Compound  Symmetry  Case  Method  Remark  Result  observed
Pb2Sr  P-3m1  -  r²SCAN  -  bulk modulus 33 GPa  -
NbTi2O  Cmmm  -  r²SCAN+rVV10  -  shear modulus 83 GPa; Young's modulus 217 GPa  -
Al3GaN4  Cm  -  HSE06  -  calculated band gap 4.89 eV  Al0.75Ga0.25N (alloy, wurtzite, P63mc): band gap = 5.25 eV (film, 300 K, deep-UV photoluminescence)
TeSe  P1  -  r²SCAN+rVV10  -  volume 30.2 Å³ per atom  -
AgGd2CsS4  Cmcm  -  r²SCAN+rVV10  -  volume 25.7 Å³ per atom  -
D019 PtCo3  P63/mmc  -  r²SCAN  -  calculated band gap 0.00 eV  -
Ta3C2N(20-23)  P63/mmc  -  r²SCAN  -  surface energy 2.72 J/m²  -
hydrogen fluoride (HF)  Cmc21  (010) face  r²SCAN+rVV10  -  surface energy 0.17 J/m²  -
B3 zinc oxide  -  temperature: 300, grain: 1000  Boltzmann equation in the hybrid HSE06  -  mean lattice thermal conductivity at 300 K by the Boltzmann equation in HSE06 59.81 W/(m K); lattice thermal conductivity in its worst direction at 300 K by the Boltzmann equation in HSE06 59.81 W/(m K); ratio of the best direction's lattice thermal conductivity to the worst's at 300 K by the Boltzmann equation in HSE06 1.00; mean width of the phonons, as a share of their frequency, at 300 K by the Boltzmann equation in HSE06 0.82 %; share of the lattice thermal conductivity that is tunnelling between modes at 300 K by the Boltzmann equation in HSE06 0.66 %; mean lattice thermal conductivity in grains of 1000 nm at 300 K by the Boltzmann equation in HSE06 44.76 W/(m K)  ZnO (P63mc): thermal conductivity = 60 W/(m K) (300 K)
Na3Zr4Se7  R3  -  r²SCAN, for the best-conducting or the mean polarisation  above a zero of ε1 at 1.78 eV that is too damped to count  energy of the lowest plasmon for the best-conducting or the mean polarisation 18.02 eV  -
ZnSiS3  C2221  temperature: 300  r²SCAN+rVV10  -  lattice thermal conductivity in its best direction at 300 K by the Boltzmann equation in r2SCAN 11.63 W/(m K); mean lattice thermal conductivity with one isotope of each element at 300 K by the Boltzmann equation in r2SCAN 9.82 W/(m K); share of the heat-carrying phonons' scattering that is by four-phonon collisions at 300 K by the Boltzmann equation in r2SCAN 7.3 %; free path beyond which half of the heat is carried at 300 K by the Boltzmann equation in r2SCAN 146.3 nm; lattice thermal conductivity along a at 300 K by the Boltzmann equation in r2SCAN 10.39 W/(m K); lattice thermal conductivity along b at 300 K by the Boltzmann equation in r2SCAN 6.85 W/(m K)  -
Na2TiF6  R3  (0001) surface  r²SCAN  -  surface energy 0.33 J/m²  -
Pr2MgNiO6  R-3  element: Ni  r²SCAN, harmonic  -  root-mean-square displacement of Ni along one axis at 298 K by r2SCAN 0.05 Å  -
TiNbO4  Pc  -  r²SCAN+U  -  density 4.96 g/cm³  -
Cu2Se  P43212  -  r²SCAN+rVV10  -  net moment 0.00 μB per atom  -
BeCd3Te4  I-42m  -  r²SCAN  -  net moment 0.00 μB per atom  -
Mg4NiSb  Cmce  -  r²SCAN  -  bulk modulus 54 GPa  -
Be2CuBS4  I-4  -  HSE06  -  calculated band gap 3.05 eV  -
Sb5Te4  P-3m1  -  vdW-DF-cx  -  net moment 0.00 μB per atom  -
GaNbSi  Cmcm  -  r²SCAN  -  energy of formation -0.48 eV per atom  -
Li2CuH4  I4/mmm  -  r²SCAN  -  calculated band gap 0.00 eV  -
Al4NiTi2Si  Pmmm  -  PBEsol  -  density 4.25 g/cm³; energy above competing phases 98 meV/atom; states at Fermi level 0.39 per eV per atom  -
Mo2Ta2O11  C2/m  -  r²SCAN, of the electrons alone, at long wavelengths  -  birefringence 0.259; refractive index 2.185  -
BiMg3N  P63/mmc  temperature: 600, bands: hse06, carriers: holes, doping: 19  phonons at Γ and the response to a field (r²SCAN+rVV10)  -  static permittivity, as AMSET was given it 28.1; polar phonon's effective energy 39 meV  -